Computed values

With PW91, we obtain for PtCuAl2 in P2/m (+1.5% biaxial strain in the (001) plane) a DOS within ~0.2 eV of EF of 0.331 states/eV per atom and an average band velocity magnitude at EF of 7.282 10⁵ m/s.

With GGA-PBEsol, we obtain for La2NiMnS6 in Fm-3m, #225 (external pressure of 7.5 GPa) a DOS within ~0.2 eV of EF of 0.311 states/eV per atom, a DOS spin polarization near EF of -12.51 % and a maximum atom-resolved spin moment of 2.747 Bohr magnetons.

Calculations on V2AlC MAX phase with revTPSS yield a DOS within ~0.2 eV of EF of 0.550 states/eV per atom.

Calculations on Mg3N in P6_322, #182 with r2SCAN+rVV10 yield a DOS within ~0.2 eV of EF of 0.395 states/eV per atom.

With MS2, we obtain for LaCo2B2 in I4/mmm, #139 a DOS within ~0.2 eV of EF of 0.414 states/eV per atom.

With GGA-PBEsol, we obtain for TmZrSb in I4/mmm (+3.6% uniaxial strain along [110]) a DOS within ~0.2 eV of EF of 3.737 states/eV per atom, a DOS spin polarization near EF of -74.21 %, a maximum atom-resolved spin moment of 1.283 Bohr magnetons, a strain energy of 9.933 meV/atom and an axial stress under uniaxial loading (tensile positive) of 3.786 GPa.

Calculations on RuO2 in P4_2/mnm, #136 with WC+SOC yield a DOS within ~0.2 eV of EF of 0.564 states/eV per atom.

With LDA+SOC, we obtain for a sheet of TaS2 (+4% equibiaxial in-plane strain) a DOS within ~0.2 eV of EF of 0.777 states/eV per atom.

With r²SCAN, we obtain for ZrTaGe2 in Pmmm, #47 (keeping the ZrTaSi2 lattice) a DOS within ~0.2 eV of EF of 0.464 states/eV per atom.

With WC, we obtain for WGeSi in Fdd2, #43 a DOS within ~0.2 eV of EF of 0.412 states/eV per atom.

With GGA-PBEsol, we obtain for La2PtTiS6 in Fm-3m, #225 a DOS within ~0.2 eV of EF of 0.412 states/eV per atom.

Calculations on a sheet of NbWS2Se2 (-0.75% equibiaxial in-plane strain) with DFT-LDA yield a DOS within ~0.2 eV of EF of 0.659 states/eV per atom.

With GGA-PBEsol, we obtain for Ta2Ga in P6_3/mmc, #194 a DOS within ~0.2 eV of EF of 0.717 states/eV per atom.

With revPBE, we obtain for PtAuCu2Zn4 in Pmmm, #47 a DOS within ~0.2 eV of EF of 0.267 states/eV per atom.

With vdW-DF, we obtain for fluorite-type CoSi2 in Fm-3m, #225 a DOS within ~0.2 eV of EF of 0.384 states/eV per atom and an average band velocity magnitude at EF of 6.962 10⁵ m/s.

Calculations on Na2InBC2 in P-6m2 (on the lattice of Na2GaBC2) with GGA-PBEsol yield a DOS within ~0.2 eV of EF of 0.221 states/eV per atom.

Calculations on rock-salt InAs in Fm-3m (-0.8% biaxial strain in the (111) plane) with PBEsol+SOC yield a DOS within ~0.2 eV of EF of 0.564 states/eV per atom and an average band velocity magnitude at EF of 8.173 10⁵ m/s.

With r²SCAN, we obtain for Ti2ZrCN2 in P3m1, #156 (uniaxially strained by -2% along [1-100]) a DOS within ~0.2 eV of EF of 0.363 states/eV per atom, a strain energy of 6.143 meV/atom and an axial stress under uniaxial loading (tensile positive) of -8.916 GPa.

Calculations on PdAuSn2 in P-3m1, #164 with rSCAN yield a DOS within ~0.2 eV of EF of 0.350 states/eV per atom and an average band velocity magnitude at EF of 9.667 10⁵ m/s.

Calculations on CoAl7 in Pmmm, #47 (+1% (001) biaxial strain) with DFT-LDA yield a DOS within ~0.2 eV of EF of 0.344 states/eV per atom, a strain energy of 1.764 meV/atom and an avg. in-plane stress (+ = tension) of 2.018 GPa.

With GGA-PBE, we obtain for Sr2TiNbO6 in P4/mmm, #123 (external pressure of 8 GPa) a DOS within ~0.2 eV of EF of 0.190 states/eV per atom.

With GGA-PBEsol, we obtain for Ga2PN in R3m a DOS within ~0.2 eV of EF of 0.080 states/eV per atom.

Calculations on C40 TaSi2 with rSCAN yield a DOS within ~0.2 eV of EF of 0.343 states/eV per atom.

With WC, we obtain for Y2InP3 in P-6m2 a DOS within ~0.2 eV of EF of 0.208 states/eV per atom.

Calculations on GaSe in P6_3/mmc, #194 (+1% (11-20) biaxial strain) with GGA-PBE yield a DOS within ~0.2 eV of EF of 0.304 states/eV per atom, a strain energy of 1.460 meV/atom and an avg. in-plane stress (+ = tension) of 1.213 GPa.

Calculations on CoNiAl in P3m1, #156 (-0.75% (10-10) biaxial strain) with GGA-PBEsol yield a DOS within ~0.2 eV of EF of 1.076 states/eV per atom, an average band velocity magnitude at EF of 2.121 10⁵ m/s, a DOS spin polarization near EF of -35.07 %, a maximum atom-resolved spin moment of 0.998 Bohr magnetons, a strain energy of 1.313 meV/atom and an avg. in-plane stress (+ = tension) of -2.142 GPa.

With GGA-PBE, we obtain for Hf6CoBi2 in P-62m, #189 (-1.5% (0001) biaxial strain) a DOS within ~0.2 eV of EF of 0.703 states/eV per atom, a strain energy of 6.533 meV/atom and an avg. in-plane stress (+ = tension) of -3.190 GPa.

Measurements on IrAl (Pm-3m) at ambient pressure find a melting point of 2393 K (phase-diagram study by thermal analysis). With r²SCAN, we obtain for B2 IrAl in Pm-3m, #221 (external pressure of 6 GPa) a DOS within ~0.2 eV of EF of 0.217 states/eV per atom, an average band velocity magnitude at EF of 5.242 10⁵ m/s and a Tm of 2956 K.

With PW91, we obtain for CoCuIn2 in P-6m2, #187 (external pressure of 9 GPa) a DOS within ~0.2 eV of EF of 0.651 states/eV per atom.

With r²SCAN, we obtain for Sn2CGe in R3m a DOS within ~0.2 eV of EF of 0.304 states/eV per atom and an average band velocity magnitude at EF of 10.02 10⁵ m/s.

Calculations on IrCo2NiSi4 in Pm, #6 with r²SCAN yield a DOS within ~0.2 eV of EF of 0.294 states/eV per atom.

Calculations on Tl in P63/mmc with GGA-PBE yield a DOS within ~0.2 eV of EF of 0.444 states/eV per atom, a direction-averaged ωp of 7.032 eV, an ωp (basal plane) of 6.505 eV, an unscreened plasma frequency along c of 7.981 eV, a ρ0λ averaged over transport directions of 11.96 10⁻¹⁶ Ω m² and a basal-plane resistivity scaling figure of merit (ρ0λ) of 13.99 10⁻¹⁶ Ω m².